Calculated properties

According to DFT-r2SCAN, TiWGe2Si2 (F222) has a K_0 of 161 GPa. According to Boltzmann equation in PET-MAD, on a structure that the potential relaxed and DFT didn't, trigonal HfW24O50 (P3, No. 143) (temperature: 300, grain: 50) has an average phonon thermal conductivity at 300 K from Boltzmann transport with an ML potential of 14.38 W m-1 K-1, a MLIP-BTE lattice thermal conductivity κ_L in the best-conducting direction at 300 K of 17.16 W m-1 K-1, a lowest principal lattice thermal conductivity (LTC) at 300 K from a phonon BTE calculation with a machine learning potential (MLP) of 13.00 W m-1 K-1, a κ_ph anisotropy ratio (max/min, 300 K, MLFF + BTE) of 1.32, an average lattice thermal conductivity without isotope scattering at 300 K from the Boltzmann transport equation with a machine-learned interatomic potential of 14.49 W m-1 K-1 and an avg. phonon linewidth/frequency (300 K, BTE, ML potential) of 0.62 %. According to DFT-r2SCAN, a (010)-oriented orthorhombic Ra2Pb surface (Pnma, No. 62) has a surface energy per unit area of 0.45 J/m^2. At the DFT-r2SCAN level, tetragonal Cu6AgZn6 (I4/mmm, No. 139) shows a density of 8.77 g/cm³, a formation energy with respect to competing phases of 15 meV atom⁻¹, an E_coh per atom of 2.78 eV atom⁻¹ and a density of states at the Fermi level of 0.24 per eV per atom. At the r²SCAN+rVV10 level, monoclinic MgZn3Sb4 (Pc, No. 7) shows a magnetic moment of 0.00 μB per atom. According to r²SCAN, with independent particles, GaAlO2 (R-3m) has an extinction coefficient κ of the film at a wavelength of 248 nm of 0.87 and a n_film(248 nm) of 1.50. According to Boltzmann equation in PET-MAD, on a structure that the potential relaxed and DFT didn't, trigonal ScGa2RhO6 (P-3m1, No. 164) (temperature: 300) has a ratio of coherences' conductivity κ_C to total lattice thermal conductivity at 300 K (Boltzmann equation, machine-learned force field) of 1.75 %, a relative weight of the four-phonon channel in the scattering of phonons that carry heat, from MLIP-based Boltzmann transport at 300 K of 4.3 %, a Λ_50 at 300 K (phonon BTE, MLIP) of 69.1 nm, a κ_ph(300 K) along a from Boltzmann transport with a machine-learned force field of 24.38 W m-1 K-1, a lattice thermal conductivity κ_b at 300 K from BTE calculations with an ML potential of 24.38 W m-1 K-1 and a c-axis κ_lat at 300 K from Boltzmann transport with a machine-learned force field of 14.69 W m-1 K-1. According to r²SCAN+U, triclinic BeNiAs2O7 (P1, No. 1) has a calculated direct band gap of 2.54 eV. According to r²SCAN+rVV10, the (010) surface of Na3MgBiSe (Cc) has a surface energy per unit area of 0.39 J/m^2. According to a fit to the RPA's screening (on r²SCAN's bands), WS2 (P31m) has a screening wave vector of 1.35 Å⁻¹. At the r²SCAN+rVV10, without spin-orbit coupling, over all directions level, rhombohedral Hf4GeSe9 (R-3m, No. 166) shows an effective mass of electrons of 0.32 m0. According to r²SCAN+rVV10, the (10-1) surface of In2ZrSe3 (P21/m) has a surface energy per unit area of 0.21 J/m^2. At the DFT-r2SCAN level, a (21-30)-oriented hexagonal Hf5Ge3C surface (P63/mcm, No. 193) shows a surface energy per unit area of 1.95 J/m^2. According to Boltzmann equation in PET-MAD, on a structure that the potential relaxed and DFT didn't, orthorhombic Na4Cu2O3 (Cmcm, No. 63) (temperature: 300) has a ratio of coherences' conductivity κ_C to total lattice thermal conductivity at 300 K (Boltzmann equation, machine-learned force field) of 9.99 %, a relative weight of the four-phonon channel in the scattering of phonons that carry heat, from MLIP-based Boltzmann transport at 300 K of 8.9 %, a Λ_50 at 300 K (phonon BTE, MLIP) of 18.8 nm, a κ_ph(300 K) along a from Boltzmann transport with a machine-learned force field of 3.58 W m-1 K-1, a lattice thermal conductivity κ_b at 300 K from BTE calculations with an ML potential of 4.24 W m-1 K-1 and a c-axis κ_lat at 300 K from Boltzmann transport with a machine-learned force field of 3.27 W m-1 K-1. According to r²SCAN+rVV10, AgBi8Cu7O8Se2S6 (Pm) has a shear modulus μ of 34 GPa and a Young's modulus of elasticity of 91 GPa. At the DFT-r2SCAN level, tetragonal V2MoSe (P4/nmm, No. 129) shows a calculated E_g of 0.00 eV. At the DFT-r2SCAN level, a (011)-oriented triclinic W2Si3O12 surface (P1, No. 1) shows a surface energy per unit area of 1.23 J/m^2. According to DFT-HSE06, spinel ZnAl2S4 has a calculated E_g of 3.47 eV. Measurements on it find a band gap of 3.5 eV (single crystal, 300 K, optical absorption edge). According to r²SCAN+U, monoclinic Cu2MnTi2O8 (C2, No. 5) has a mean atomic volume of 10.7 Å3/atom. At the r²SCAN, with independent particles level, monoclinic Ni3Rh8 (C2/m, No. 12) shows an extinction coefficient κ of the film at a wavelength of 193 nm of 1.98 and a n_film(193 nm) of 0.87. According to DFT-r2SCAN, cubic Ag6Ge4Si6P12S (I-43m, No. 217) has a density of 4.39 g/cm³, a formation energy with respect to competing phases of 37 meV atom⁻¹ and an E_coh per atom of 3.74 eV atom⁻¹. At the DFT-r2SCAN level, AlZr8N7 (P63/mmc) shows a magnetic moment of 0.00 μB per atom. According to DFT-r2SCAN, monoclinic PdSe2 (C2/c, No. 15) has a κ_lat along the a axis at 300 K from the phonon Boltzmann equation in r2SCAN of 8.51 W m-1 K-1, a lattice contribution to the thermal conductivity along b at 300 K (Boltzmann transport, r2SCAN meta-GGA) of 4.92 W m-1 K-1, a c-axis κ_lat at 300 K from first-principles Boltzmann transport (r²SCAN) of 10.96 W m-1 K-1, a cutoff MFP giving half of the total lattice thermal conductivity at 300 K by the BTE with the r2SCAN meta-GGA of 47.6 nm, an average LTC at 300 K excluding isotope scattering, from r2SCAN Boltzmann transport calculations of 8.61 W m-1 K-1 and a fractional four-phonon contribution to the inverse lifetime of heat-carrying phonons at 300 K from Boltzmann transport theory at the r2SCAN level of 8.0 %. Measurements on PdSe2 (Pbca) find a thermal conductivity of 25.35 W/(m K) (nanostructure, 7.2 nm, in the basal plane, 295 K, micro-Raman thermometry). At the r²SCAN+U level, FeRh2O4 (I41/amd) shows a highest magnetic moment on any atom of 3.33 μ_B, a saturation magnetization of 0.00 T and a magnetic energy difference ΔE = E_other − E_FM (lowest-energy other order) of -7 meV per magnetic atom. According to r²SCAN with the gap of HSE06, with independent particles, rhombohedral MgBe2AlN3 (R3m, No. 160) has a largest principal static electronic refractive index n(0) of 2.12 and a WDD single-effective-oscillator energy E_o of 10.5 eV. According to HSEsol, monoclinic CsAgZnTiS4 (P2, No. 3) has a mean atomic volume of 29.6 Å3/atom. At the DFT-r2SCAN level, triclinic KNa3Li2AlAs3 (P-1, No. 2) shows a magnetic moment of 0.00 μB per atom. According to r²SCAN+rVV10, triclinic Nb2SiTe4 (P-1, No. 2) has a K_0 of 41 GPa. According to Boltzmann equation in r²SCAN, trigonal ZrSn2O6 (P-31m, No. 162) has a r2SCAN BTE coherent share of κ_lat at 300 K of 1.83 %, a ratio of maximum to minimum directional lattice thermal conductivity at 300 K from the Boltzmann transport equation with the r2SCAN functional of 1.13, a lattice contribution to the thermal conductivity along the least conducting axis at 300 K, calculated by solving the BTE with the r²SCAN functional of 15.59 W m-1 K-1, a mean ratio of phonon line width to phonon frequency at 300 K (DFT-BTE, r2SCAN) of 1.13 % and a Tr(κ_L)/3 (r2SCAN, T = 300 K) of 17.0 W m-1 K-1. According to a learned potential, on a structure that the potential relaxed and DFT didn't, monoclinic LaBeSb2 (P21/c, No. 14) has an equilibrium volume V_0 from ML force field relaxation only (no DFT relaxation) of 24.98 Å3/atom, an energy of formation ΔE_f from a machine-learned interatomic potential at the geometry optimized with that potential rather than DFT of -0.673 eV atom⁻¹ and a MLP-predicted formation energy with respect to competing phases for a structure relaxed by the MLP only, without DFT of 100 meV atom⁻¹. At the DFT-HSE06 level, trigonal AgCu2Sc3TeSe5 (P31m, No. 157) shows a calculated E_g of 1.59 eV. At the r²SCAN+rVV10 level, a (101)-oriented tetragonal Be3P2Se2 surface (I41/amd, No. 141) shows a surface energy per unit area of 0.96 J/m^2.